With DFT-r2SCAN, we obtain for TaMnGa2 (space group Cmmm) a magnetization M of 0.79 μB per atom. Calculations on orthorhombic calcium iridate (space group No. 63) (+0.8% (001) biaxial strain) with DFT-PBE yield a magnetization M of 0.00 μB per atom. Measurements on unstrained CaIrO3 (Cmcm) find a saturation moment per atom of 0.008 μB (polycrystal, 5 K, SQUID magnetometry). Calculations on orthorhombic FePt2Ni (space group No. 47) with DFT-PBEsol yield a magnetization M of 1.02 μB per atom. With PBE+U, we obtain for Na7Co3V2O12 (space group C2) a magnetization M of 0.08 μB per atom. With LAK, we obtain for wolframite-type iron tungstate (ferromagnetic order) a magnetization M of 0.67 μB per atom. Calculations on tetragonal KFe2As2 (space group No. 139) with DFT-PBE yield a magnetization M of 0.30 μB per atom. Calculations on tetragonal Ru2CoPd (space group No. 123) with PW91 (remark: doubtful) yield a magnetization M of 0.40 μB per atom. Calculations on rhombohedral rhenium hexachloride (space group No. 148) (uniaxially strained by -1% along [0001]) with rev-vdW-DF2 yield a magnetization M of 0.14 μB per atom. With SCAN, we obtain for orthorhombic Fe3CoB4 (space group No. 44) (under uniaxial strain of +1% in the [100] direction, other dimensions fixed) a magnetization M of 0.61 μB per atom. With PBE+U, we obtain for tetragonal TlCo6InO8 (space group No. 87) a magnetization M of 0.00 μB per atom. Calculations on L21 Ru2FeSn with DFT-PBEsol yield a magnetization M of 1.02 μB per atom. When it is measured, the saturation moment per atom is 0.825 μB (Heusler, 77 K, in a field of 7 kOe). Calculations on tolbachite (copper(II) chloride) (space group No. 12) ([100], [010] shear strain component = +1.5%) with DFT-PBEsol yield a magnetization M of 0.00 μB per atom.